First-principles data

r2SCAN gives Al5Cu2Ag2Co (Cm, monoclinic) a mean density of states in a window of roughly ±0.2 eV centred on E_F of 0.281 states/eV per atom. RPA@r²SCAN predicts that Au2Ba (P6/mmm, hexagonal) has an E_f of -0.73 eV atom⁻¹. PBEsol predicts that CdZn2Sn3S3Se3 (Cm, monoclinic) has an E_f of -0.42 eV atom⁻¹. mBEEF predicts that PdPtNiSi3 (Pmm2) has a mean density of states in a window of roughly ±0.2 eV centred on E_F of 0.322 states/eV per atom. TASK gives Sn2SrBaBr12 (R-3m, rhombohedral) a calculated direct gap E_g,dir of 2.283 eV. SCAN+rVV10 predicts that FrK2NbO4 (I-42m) has a direction-averaged hole mass m_h (harmonic mean) of 3.034 m0. HSE06 predicts that Zn2Au2Pd (R-3m, rhombohedral) has a mean density of states in a window of roughly ±0.2 eV centred on E_F of 0.171 states/eV per atom. PBEsol predicts that Ga2SeS (P2/m, monoclinic) (+0.5% uniaxial strain along [010]) has a longest Ga bond length in the first coordination shell of 2.524 Å and a mean transverse strain ε_trans of -0.218 %. r2SCAN predicts that PdAl2 (Fm-3m) (-0.5% biaxial strain in the (110) plane) has a mean density of states in a window of roughly ±0.2 eV centred on E_F of 0.367 states/eV per atom, a Fermi-surface average of v_F of 11.09 10⁵ m/s, an E(ε) − E(0) of 0.306 meV atom⁻¹ and a direction-averaged in-plane stress σ_ip (positive for tension) of -0.750 GPa. r2SCAN predicts that Sc3TiN2 (P63/mmc) (at 6 GPa) has a lattice parameter a of 3.116 Å, a c-axis lattice parameter of 20.31 Å, a density ρ of 4.097 g/cc, a mean nearest-neighbor separation of 2.344 Å and a mean distance d_avg of the 12 nearest atoms from the Ti site of 3.107 Å. Experiment gives MgSb2O6 (P42/mnm) a band gap of 4.05 eV (powder, UV-vis diffuse reflectance). B1WC gives magnesium antimonate (P-42_1m, tetragonal) a calculated direct gap E_g,dir of 1.599 eV. MACE-MPA-0 (machine-learned potential) predicts that Al4Pt5Rh (P4/mmm, tetragonal) has a bulk modulus B_0 of 214 GPa. PBEsol+DMFT predicts that Heusler Co2MnGe (-0.8% biaxial strain in the (001) plane) has a long-time d-shell moment in the paramagnet (maximum over sites) of 3.380 Bohr magnetons and a largest instantaneous d-shell moment m_inst of 3.564 Bohr magnetons. PBEsol predicts that Cu8SnGe (P422) (-0.5% uniaxial strain along [110]) has a mean density of states in a window of roughly ±0.2 eV centred on E_F of 0.278 states/eV per atom, an E(ε) − E(0) of 0.119 meV atom⁻¹ and a uniaxial stress (+ tensile, − compressive) of -0.561 GPa. SCAN+rVV10 gives TaFeLaBaO6 (I-4, tetragonal) an E_f of -3.10 eV atom⁻¹. GW (G0W0@HSE06) gives SnLi8SiO8 (Amm2, orthorhombic) a calculated direct gap E_g,dir of 6.860 eV.